Calculated properties

ordered GaP<sub>0.4</sub>As<sub>0.6</sub> (I-4m2, tetragonal) by hybrid DFT (HSE06) → formation energy -0.48 eV/atom
ordered Mg<sub>0.25</sub>Cd<sub>0.75</sub>F<sub>2</sub> (Immm, orthorhombic) by DFT-PBEsol → volume 14.1 Å³/atom
Al<sub>6</sub>P<sub>2</sub>AsSb<sub>3</sub> (P3m1, trigonal) by optB88-vdW → formation energy -0.39 eV/atom
CuAuGa<sub>2</sub>S<sub>4</sub> (I-4, tetragonal) by DFT-PBEsol → elastic constant C13 71.69 GPa, elastic constant C33 108.4 GPa, elastic constant C44 28.65 GPa, Poisson's ratio (Hill average) 0.359, longitudinal speed of sound in a polycrystal 4.602 km/s, transverse speed of sound in a polycrystal 2.158 km/s
Sr<sub>2</sub>Rh (Fm-3m, cubic) by DFT (LDA) (remark: without LO-TO splitting) → highest zone-center phonon 130 cm-1
Eu<sub>4</sub>MgSe<sub>2</sub>Te<sub>3</sub> (R3m, rhombohedral) by MGGAC → calculated band gap 0.00 eV
CoPdAgIn (Pmmm) by DFT (r2SCAN) → magnetic moment 0.44 μB/atom
SrZnOTe (P63mc), +1.5% biaxial strain in the (10-10) plane by hybrid DFT (HSE06) → calculated smallest direct gap 2.691 eV
ScMnPb (P6<sub>3</sub>/mmc, hexagonal) by DFT (LDA) → magnetic moment 0.83 μB/atom
infinite-layer LaNiO<sub>2</sub> by DFT (r2SCAN) → volume 13.1 Å³/atom
IrAg<sub>7</sub> (Fm-3m, cubic) by hybrid DFT (HSE06) → bulk modulus 113 GPa
HfV2Mn (Immm) by hybrid DFT (HSE06) → calculated band gap 0.00 eV
CdBe<sub>4</sub>SSe<sub>4</sub> (I-4m2, tetragonal) by hybrid DFT (HSE06) → lattice constant a 3.691 Å, lattice constant c 27.08 Å, density 4.468 g/cm³, mean distance to the nearest neighbour 2.250 Å
PdCd (Pnma, orthorhombic) by DFT (LDA) → formation energy -0.44 eV/atom
Y<sub>3</sub>AsS<sub>2</sub> (P-3m1, trigonal) by hybrid DFT (HSE06) → calculated band gap 0.00 eV
ordered In<sub>0.5</sub>Al<sub>1.5</sub>NAs (P3m1, trigonal) by rMS-RPBEl → calculated band gap 0.00 eV
YScAl<sub>2</sub>O<sub>6</sub> (R-3, rhombohedral) by r2SCAN+rVV10 → calculated smallest direct gap 5.578 eV
Sc2TiInO (P4/mmm) by WC → magnetic moment 0.10 μB/atom
HfPtPdCu (I-4m2, tetragonal), biaxially strained by +2.4% in the (001) plane, cell otherwise fixed by MACE-MPA-0 (machine-learned potential) → energy relative to the unstrained cell 21.09 meV/atom, mean in-plane stress, positive in tension 8.398 GPa
kesterite-type Cu<sub>2</sub>ZnSnS<sub>4</sub>, -2.4% isotropic strain within the (001) plane by revPBE0 → calculated band gap 2.04 eV
InAl3N4 (Amm2), +3% biaxial strain in the (001) plane by DFT-PBEsol → volume 11.9 Å³/atom
Mg2Zn3CdSe2Te4 (C2) by DFT-PBEsol → calculated band gap 1.10 eV
LaInSe3 (Pnma) by DFT-PBEsol → volume 25.8 Å³/atom
cubic pyrochlore Cd<sub>2</sub>Nb<sub>2</sub>O<sub>7</sub> by rVV10 → calculated band gap 1.92 eV
AuAgCl<sub>6</sub> (R-3, rhombohedral) by BEEF-vdW → calculated band gap 0.44 eV
Föppl-structure LiO, [0001]–[11-20] shear strain: +4.5% by DFT (LDA) (remark: without LO-TO splitting) → highest zone-center phonon 851 cm-1 [measured: unstrained LiO (P63/mmc): highest zone-centre phonon = 790 cm⁻¹ (powder, Raman)]
Mn2FeAl (P4/mmm) by MACE-MPA-0 (machine-learned potential) (remark: doubtful: it relaxed to a cell whose proportions differ from the given one's by over 8%) → lowest optical phonon at the zone centre (negative if imaginary) 127.2 cm⁻¹
cubic ZnS by PET-MAD-S 1.6 (machine-learned potential) → mean lattice thermal conductivity at 300 K 43.66 W/(m K), mean lattice thermal conductivity at 300 K with a single isotope of each element 50.28 W/(m K) [measured: thermal conductivity = 26.4 W/(m K) (zincblende, 273 K, natural mineral)]
Cs2PuCl6 (P-3m1) by DFT (r2SCAN) (remark: doubtful; without LO-TO splitting) → highest zone-center phonon 316 cm-1
V<sub>3</sub>Ru (Immm, orthorhombic) by hybrid DFT (HSE06) → volume 12.9 Å³/atom
kesterite-type Li<sub>2</sub>CuPS<sub>4</sub> by optB88-vdW (remark: doubtful: it includes the strain energy of another functional's geometry) → formation energy -0.87 eV/atom
ordered MgHfAs<sub>0.5</sub>P<sub>1.5</sub> (Pm, monoclinic), under 1.5 GPa pressure by DFT (r2SCAN) → volume 18.9 Å³/atom